TaDyO4 [P2/c, No. 13]; HSE03 (remark: doubtful); calculated band gap 5.37 eV
PtZrSe4 [P2/m, No. 10]; r²SCAN0; calculated band gap 1.12 eV
AlIn2Sb3 [C2221, No. 20]; PBE0; calculated band gap 1.49 eV
MgSiN2 [R3m, No. 160]; GW (G0W0@PBEsol); calculated band gap 3.01 eV [expt.: MgSiN2 (wurtzite-type superstructure, orthorhombic, Pna21): band gap = 5.6 eV (powder, X-ray absorption and emission spectroscopy)]
Hg4Se3S [P-43m]; rev-vdW-DF2; calculated band gap 0.00 eV
GeSi3O8 [P3, No. 143], under biaxial strain of +2.4% in the (0001) plane; WC; calculated band gap 4.70 eV
SnGeO4 [Pmn21, No. 31]; GW (G0W0@PBEsol); calculated band gap 2.09 eV
Heusler VNi2Sn [Fm-3m]; GGA-PBEsol; calculated band gap 0.00 eV
SiCO4 [Cmmm, No. 65], pressurized to 2 GPa; HSE06@PBE; calculated band gap 4.34 eV
tetragonal PbTiO3 [P4mm]; WC; calculated band gap 1.66 eV
Ge2VSbTe5 [P3m1, No. 156], under biaxial strain of +1.6% in the (0001) plane; DFT-LDA; calculated band gap 0.00 eV
SnZn2GeO6 [R3, No. 146]; HSE; calculated band gap 3.38 eV
TiGe2O6 [C2, No. 5]; mBJ; calculated band gap 5.44 eV
SnAu2Ag [Pmm2, No. 25], ε_[010] = +2.4%, uniaxial; GGA-PBEsol; calculated band gap 0.00 eV
Te2MoO9 [P-3m1]; GGA-PBE; calculated band gap 0.34 eV
Fe3Mo3ZrGe6 [Cmm2, No. 35], +1.2% [010]/[100] shear strain; GGA-PBE (remark: not the ground state); calculated band gap 0.00 eV
GeSi7C8 [P3m1, No. 156]; GGA-PBE; calculated band gap 1.97 eV
Al2PAs [P3m1, No. 156], +3.6% [1-100]/[0001] shear strain; GGA-PBEsol; calculated band gap 1.57 eV
SnZrSr2S6 [P-3m1, No. 164], pressurized to 4.5 GPa; GGA-PBEsol (remark: doubtful: the gap is so narrow that the bands may be crossed or inverted); calculated band gap 0.10 eV
Ti3HfCN3 [Amm2], +2.25% biaxial strain in the (100) plane; DFT-LDA; calculated band gap 0.00 eV
ZrTe5, 2D form; GGA-PBE; calculated band gap 0.00 eV
InB7P8 [Pmm2, No. 25]; r²SCAN+D3(BJ); calculated band gap 0.00 eV
SnRbCsF6 [P3m1, No. 156]; HSE; calculated band gap 7.85 eV
InScN2 [P4/mmm, No. 123], -1.5% uniaxial deformation along [100], cell otherwise fixed; GGA-PBE; calculated band gap 0.67 eV